Computed values

Within r²SCAN, Fe2Be (I4/mcm, tetragonal) is found to have a magnetic moment of 1.63 μB per atom.

PbTaS2 (P6_3/mmc, hexagonal) was studied in r²SCAN, where its spin polarisation of the current, negative for the minority spin equals 0.00 %, its lowest plasma frequency of any direction equals 2.69 eV, its highest plasma frequency of any direction equals 5.14 eV, its resistivity times mean free path equals 22.1 10⁻¹⁶ Ω m², its resistivity times mean free path, along the best axis equals 17.4 10⁻¹⁶ Ω m² and its resistivity times mean free path, along the worst axis equals 48.0 10⁻¹⁶ Ω m².

Within r²SCAN, ZnGeTeO6 (P312, trigonal) is found to have a lattice thermal conductivity in its best direction at 300 K by the Boltzmann equation in r2SCAN of 8.93 W/(m K).

Within HSE, Ba4Nb2O9 (P6_3/m, hexagonal) is found to have a theoretical band gap of 5.16 eV.

Within r²SCAN, Y4Se3S (I4/mmm) is found to have a root-mean-square Fermi velocity of 7.80 10⁵ m/s, a plasma frequency along a of 6.19 eV, a plasma frequency along b of 6.19 eV and a plasma frequency along c of 4.50 eV.

Within r²SCAN, AgCuCdSiTe4 (I-4, tetragonal) is found to have a formation energy of -0.23 eV per atom.

La2O2(O2) (C2/m) was studied in r2SCANh, where its static dielectric constant equals 15.0.

Within r2SCAN+U, ZrV3O9 (Cc, monoclinic) is found to have a shear modulus of 24 GPa and a Young's modulus of 59 GPa.

Zr4NbC5 (I4/mmm, tetragonal) was studied in r²SCAN, where its magnetic moment equals 0.00 μB per atom.

aluminate sodalite Sr4Al6O12Se was studied in r²SCAN, where its shear modulus equals 35 GPa and its Young's modulus equals 92 GPa.

A (11-22) slab of trigonal BaSi2 (P-3m1, trigonal) was studied in r²SCAN, where its surface energy equals 0.53 J/m².

Cu3AsSe2S2 (C2, monoclinic) was studied in r²SCAN, where its bulk modulus equals 74 GPa.

When Sn4As3 (R-3m) is measured, the volume is 24.76 Å³/atom (diffraction). Sn4As3 (R-3m) was studied in r²SCAN, where its volume equals 25.4 Å³ per atom.

Experimentally, SiC (3C, F-43m) has a smallest direct gap of 5.8 eV (X5v-X1c critical point transition, assigned with band calculation, reflectivity). Within HSE, 14H-SiC (P3m1) is found to have a theoretical least direct gap of 3.90 eV.

As measured, Ta4AlC3 (P63/mmc) has a resistivity of 38.6 μΩ cm (β, ceramic). Ta4AlC3 (P6_3/mmc, hexagonal) was studied in the Boltzmann equation for a metal (on r2SCAN's electron-phonon coupling, with PBEsol's spin-orbit correction), where its mean free path of electrons at 300 K in r2SCAN, with any correction for spin-orbit coupling equals 3.8 nm, its phonon-limited resistivity at 300 K equals 56.57 μΩ cm, its resistivity at 300 K of a square wire 8 nm wide in r2SCAN, with any correction for spin-orbit coupling equals 66.4 μΩ cm, its Drude lifetime of the electrons at 300 K in r2SCAN, with any correction for spin-orbit coupling equals 8.2 fs, its ratio of the highest to the lowest resistivity by direction in r2SCAN, with any correction for spin-orbit coupling equals 1.77 and its phonon-limited resistivity at 300 K along the best direction in r2SCAN, with any correction for spin-orbit coupling equals 48.37 μΩ cm.

Within r2SCAN, from the Fermi surface, CaIn5O8 (F-43m, cubic) is found to have a mean plasma frequency of 2.66 eV.

Within r2SCAN+U, with HSE06's ε∞, Na4Cu3FeO8 (R-3m) is found to have a static dielectric constant of 12.7.

CsBeSbSe3 (Cmc21) was studied in r2SCAN+rVV10, where its shear modulus equals 15 GPa and its Young's modulus equals 37 GPa.

As measured, Cr2AlC (P63/mmc) has a density of 5.24 g/cm³ (theoretical density from lattice parameters). Within GGA-PBEsol, Cr2AlC MAX phase (P6_3/mmc, hexagonal) is found to have a density of 5.51 g/cm³, an energy above competing phases of -48 meV/atom and a states at Fermi level of 0.73 per eV per atom.

Mg5VO6 (C2/m, monoclinic) (temperature: 300) was studied in Boltzmann equation in r2SCAN, where its mean width of the phonons, as a share of their frequency, in r2SCAN at 300 K equals 0.7 %.

Within r2SCAN+U, BaSr2Y2Cu2PtO10 (Cm, monoclinic) is found to have a magnetic moment of 0.00 μB per atom.

In experiments on K3As (P63/mmc), the density is 2.14 g/cm³ (hexagonal, calculated from crystal structure). Within HSE06+D3, K3As (P6_3/mmc, hexagonal) is found to have a theoretical least direct gap of 0.92 eV, a density of 2.33 g/cm³ and an energy above competing phases of -91 meV/atom.

Cu2ZnSiTe2Se2 (Fmm2, orthorhombic) was studied in strained cells' stresses (r2SCAN+rVV10), where its longitudinal modulus, as AMSET was given it equals 107 GPa.

Nb2AlC MAX phase (P63/mmc) was studied in r²SCAN, where its spin polarisation of the current, negative for the minority spin equals 0.00 %, its lowest plasma frequency of any direction equals 2.43 eV, its highest plasma frequency of any direction equals 5.57 eV, its resistivity times mean free path equals 13.4 10⁻¹⁶ Ω m², its resistivity times mean free path, along the best axis equals 10.0 10⁻¹⁶ Ω m² and its resistivity times mean free path, along the worst axis equals 42.4 10⁻¹⁶ Ω m².

In the lab, KNbO3 (Pm-3m) shows an electronic permittivity of 4.69. Within HSE06, on the structure from B3LYP, KNbO3 (Pm-3m, cubic) is found to have an electronic permittivity in HSE06 of 5.24.

Within GGA-PBEsol, TcFe5 (P-3m1) is found to have a phonon-limited resistivity at 300 K along the best direction of 50.81 μΩ cm, a size of the mean spin polarisation of a current that phonons alone scatter of 0.00 % and a largest spin polarisation along any direction of a current that phonons alone scatter of 0.00 %.

Within r2SCAN+rVV10, a (010) slab of GeBrF3 (Cmc2_1, orthorhombic) is found to have a surface energy of 0.11 J/m².

VNi2P3 (Pnma, orthorhombic) was studied in r2SCAN, from the optical spectrum, where its plasma energy of the free electrons equals 1.80 eV.

Experiment gives Ca2Si (Pnma) a band gap of 0.9 eV (298 K). Within HSE, orthorhombic Ca2Si (Pnma) is found to have a theoretical band gap of 0.67 eV.

Y4PtCu3 (Pmm2, orthorhombic) was studied in r²SCAN, where its volume equals 21.8 Å³ per atom.

Within Boltzmann equation in the hybrid HSE06, AgCdGaTe3 (Cc, monoclinic) (temperature: 300) is found to have a mean lattice thermal conductivity in HSE06 at 300 K of 2 W/(m K), a lattice thermal conductivity in its worst direction at 300 K by the Boltzmann equation in HSE06 of 1.89 W/(m K), a ratio of the best direction's lattice thermal conductivity to the worst's at 300 K by the Boltzmann equation in HSE06 of 1.10, a mean width of the phonons, as a share of their frequency, at 300 K by the Boltzmann equation in HSE06 of 3.30 % and a share of the lattice thermal conductivity that is tunnelling between modes at 300 K by the Boltzmann equation in HSE06 of 5.00 %.

Within r2SCAN, with independent particles, half-Heusler YPtBi is found to have a film's extinction coefficient k at 193 nm of 2.59 and a film's refractive index n at 193 nm of 1.68.